[GGA-PBEsol] orthorhombic Bi2WO6 (space group Pca21): a-axis lattice constant = 5.451 angstrom, cell parameter along the b axis = 16.515 angstrom, unit-cell parameter c = 5.455 angstrom [experimental value: a = 5.441, b = 16.44, c = 5.47 Å (298 K, powder XRD, on the paper's own axes)]
[B3LYP] CsSnI3 (space group Pnma) (remark: it relaxed far from the starting structure): a-axis lattice constant = 9.109 angstrom, cell parameter along the b axis = 12.701 angstrom, unit-cell parameter c = 8.845 angstrom [experimental value: a = 10.35, b = 4.763, c = 17.684 Å (300 K, diffraction, on the paper's own axes)]
[r²SCAN] tetragonal NiTa2O6 (space group P42/mnm): a-axis lattice constant = 4.728 angstrom, unit-cell parameter c = 9.085 angstrom [experimental value: a = 4.722, c = 9.15 Å (tri-rutile, powder, diffraction)]
[AM05] Tb3Fe5O12 garnet: a-axis lattice constant = 12.282 angstrom [experimental value: a = 12.436 Å (garnet, 298 K)]
[rev-vdW-DF2] tetragonal LaCoGe3 (space group I4mm): a-axis lattice constant = 4.346 angstrom, unit-cell parameter c = 9.856 angstrom [experimental value: a = 4.351, c = 9.872 Å (tetragonal BaNiSn3 type, 300 K, powder X-ray diffraction)]
[revPBE] orthorhombic KClO4 (space group Pnma): a-axis lattice constant = 9.626 angstrom, cell parameter along the b axis = 5.954 angstrom, unit-cell parameter c = 7.737 angstrom [experimental value: a = 8.82 Å (oP24, on the paper's own axes)]
[AM05] cubic NdIr2 (space group Fd-3m): a-axis lattice constant = 7.578 angstrom [experimental value: a = 7.605 Å (C15 Cu2Mg type)]
[HSE] monoclinic K2EuSiSe5 (space group P21/c): a-axis lattice constant = 11.739 angstrom, cell parameter along the b axis = 10.014 angstrom, unit-cell parameter c = 9.023 angstrom, β = 91.58 °
[DFT-LDA] zinc blende CdSe: a-axis lattice constant = 6.007 angstrom [experimental value: a = 6.077 Å (zinc blende)]
[RPBE] rhombohedral Ni3S2: a-axis lattice constant = 5.778 angstrom, unit-cell parameter c = 7.216 angstrom [experimental value: a = 5.741, c = 7.139 Å]
[r²SCAN] antifluorite Li2Te (space group Fm-3m): a-axis lattice constant = 6.531 angstrom [experimental value: a = 6.5 Å (fluorite, X-ray diffraction)]
[rev-vdW-DF2] orthorhombic Cs2ZnSn3Se8 (space group P212121): a-axis lattice constant = 7.842 angstrom, cell parameter along the b axis = 12.546 angstrom, unit-cell parameter c = 18.478 angstrom [experimental value: a = 7.815, b = 12.653, c = 18.375 Å (293 K, diffraction, on the paper's own axes)]